Calculated properties

optB86b-vdW run on ordered Sc0.5Al0.5BN2 (P1, #1), ordering with P1 symmetry, 67% of pairs unlike finished: electron band mass = 0.98 m_e
r2SCAN run on Ti2VWSi8 (C222), -3% biaxial strain in the (001) plane, other dimensions held (remark: doubtful) finished: strain energy Es = 37.67 meV atom⁻¹
r2SCAN+rVV10 run on Sc2Ge2Se2S3 (P3m1), +1% biaxial strain in the (0001) plane finished: strain energy Es = 1.745 meV atom⁻¹, mean in-plane stress σ∥ (positive = tensile) = 1.275 GPa
PBE run on nitinol (P-6m2, #187), using the TiCu cell parameters finished: magnetic moment = 0.00 μ_B/atom
rev-vdW-DF2 run on Cd2Si2As3Cl3 (Cm, #8) finished: average first-shell bond length around the Cl site = 2.627 Å
PBEsol run on Mg2Hg4S3Te3 (P3m1, #156) finished: density ρ = 6.356 g/cm³, average nearest-neighbour interatomic distance = 2.607 Å, lattice parameter a = 4.344 Å, unit-cell parameter c = 21.26 Å, Hg-site bond length averaged over the 4 nearest neighbours = 2.698 Å
HSE06 run on ordered Sn0.2Ge0.8Se0.4Te0.6 (Cm, #8) finished: calculated minimum direct band gap = 0.245 eV
PBE+U run on CaMn3Ge4O12 (Im-3, #204) finished: magnetic moment = 0.25 μ_B/atom
r2SCAN run on ordered W0.5Mo0.5SSe (Pm, #6) (remark: doubtful: it includes the strain energy of another functional's geometry) finished: E_f = -0.80 eV per atom
PBE run on titanium arsenide (P63/mmc, #194), -1% uniaxial strain parallel to [1-100] finished: average transverse strain = 0.290 %
PBEsol run on strontium disilicide (P6/mmm, #191) finished: density ρ = 3.615 g/cm³, average nearest-neighbour interatomic distance = 2.669 Å, lattice parameter a = 4.091 Å, unit-cell parameter c = 4.558 Å, Sr-site bond length averaged over the 12 nearest neighbours = 3.282 Å [experiment: SrSi2 (cubic, P4332): density 3.35 g/cm³]
PW91 run on ordered Si0.5Ge0.5 (R-3m, #166), (0001) in-plane biaxial strain of +1.5% finished: atomic volume = 22.7 Å^3/atom
PBEsol run on cobalt(II) selenide (P63/mmc, #194), -3.6% [0001] uniaxial strain, lateral dimensions fixed (remark: doubtful) finished: ⟨vF⟩ = 3.479 10⁵ m/s
PBE run on GePdNi2Si4 (Pm, #6) finished: Ge-site bond length averaged over the 10 nearest neighbours = 2.863 Å
PBEsol run on Al3B5As8 (Pm, #6) finished: atomic volume = 16.3 Å^3/atom
PBE0@PBE run on Al6P5As (P-4m2, #115) finished: calculated band-gap energy = 2.75 eV
PBEsol run on MgAgCu (Imma, #74), -1% uniaxial strain parallel to [010] finished: lattice parameter a = 4.978 Å, unit-cell parameter b = 5.403 Å, unit-cell parameter c = 7.261 Å, density ρ = 6.657 g/cm³, average nearest-neighbour interatomic distance = 2.676 Å, minimum first-shell coordination distance d_min of Ag = 2.582 Å
HSEsol run on ordered Sn0.5Ge0.5S2, two-dimensional structure, uniaxial strain of +1% in the sheet plane, transverse to the shortest primitive vector finished: VBM depth below vacuum = 7.17 eV
PBEsol run on PbMg2SeTe2 (Imm2, #44), +2% [010] uniaxial strain, lateral dimensions fixed (remark: doubtful) finished: electron band mass = 0.31 m_e
r2SCAN+rVV10 run on ordered Hg0.5Zn0.5Se (R3m, #160) finished: calculated band-gap energy = 0.21 eV
PBE run on BeHgZn2S4 (P3m1) (remark: doubtful) finished: ⟨ε∞⟩ = 6.555, orientationally averaged refractive index in the long-wavelength limit = 2.560
Stillinger-Weber (force field) run on wurtzite cadmium telluride finished: atomic volume = 34.0 Å^3/atom [experiment: CdTe (F-43m): volume 34.01 Å³/atom (diffraction)]
PBE run on Hg2AsI (R3m, #160), (0001) in-plane biaxial strain of -1.6% finished: calculated band-gap energy = 0.00 eV
MACE-MPA-0 (machine-learned potential) run on AgGaSn (I4mm, #107) finished: atomic volume = 21.6 Å^3/atom
PBE run on ordered AlIn0.5Ga0.5Se3 (R3, #146) finished: atomic volume = 22.7 Å^3/atom
revPBE run on CaAl2HfO6 (Imm2), on the lattice of SrAl2HfO6 finished: calculated minimum direct band gap = 4.123 eV
PBEsol run on VWN2 (Imm2, #44) finished: first-shell N bond distance (max.) = 2.121 Å
r2SCAN run on KLaSn2O6 (P4/mmm), started as Cm finished: total energy with respect to the P4/mmm structure = 0.00 meV atom⁻¹
PBE run on TiNbSi2 (R-3m, #166) (remark: doubtful: it includes the strain energy of another functional's geometry) finished: E_f = -0.34 eV per atom
r2SCAN run on ilmenite-type MnSnO3 (R-3), +1.5% shear strain between [11-20] and [0001] (remark: not the ground state) finished: magnetic moment = 1.00 μ_B/atom
GFN1-xTB (tight binding) run on W2TiMoSe8 (Pmm2, #25), (010) in-plane biaxial strain of +2% finished: near-Fermi-level density of states (DOS, window half-width ≈ 0.4 eV) = 0.407 states/eV per atom, strain energy Es = 7.063 meV atom⁻¹, mean in-plane stress σ∥ (positive = tensile) = 2.854 GPa
GFN1-xTB (tight binding) run on ordered Sn0.5Ge0.5 (R3m, #160), (0001) in-plane biaxial strain of +0.8% finished: atomic volume = 28.8 Å^3/atom